{"formula": "Th3ZrS4 (thorium zirconium sulfide)", "sg": "Cmmm, #65", "xc": "r2SCAN", "ΔEf [eV per atom]": -1.90}
{"formula": "ZrSiO4", "sg": "I41/amd", "measured": "formation enthalpy -486 kcal/mol (zircon, 298 K)", "xc": "r2SCAN", "ΔEf [eV per atom]": -3.43}
{"formula": "Ce-Pt-Ga compound CePtGa2", "sg": "Cmcm, #63", "xc": "r2SCAN", "ρ_calc [g/cm^3]": 10.20, "formation energy with respect to competing phases [meV per atom]": 17, "E_coh per atom [eV per atom]": 4.77, "density of states at the Fermi level [per eV per atom]": 0.77}
{"formula": "La2ZnTiO6", "sg": "R-3", "measured": "La2ZnTiO6 (P21/c): band gap 3.9 eV (powder, diffuse reflectance)", "xc": "HSE06", "theoretical minimum direct energy gap [eV]": 4.85}
{"formula": "Sr2SnF6 (strontium tin fluoride)", "sg": "P4/nmm, #129", "xc": "r²SCAN+rVV10", "ΔEf [eV per atom]": -3.66}
{"formula": "Si with 1×10¹⁷ cm⁻³ Ga at +0.6% strain", "xc": "VASP (PBEsol)", "dopant binding energy EB [meV]": 39.0, "root-mean-square radius [nm]": 2.70}
{"formula": "TiCl2F2", "sg": "I4/mmm, #139", "xc": "r²SCAN+rVV10", "cell volume per atom [Å^3/atom]": 20.7}
{"formula": "LiPb2F5 (lithium lead fluoride)", "sg": "C2/m, #12", "xc": "r2SCAN", "cell volume per atom [Å^3/atom]": 15.1}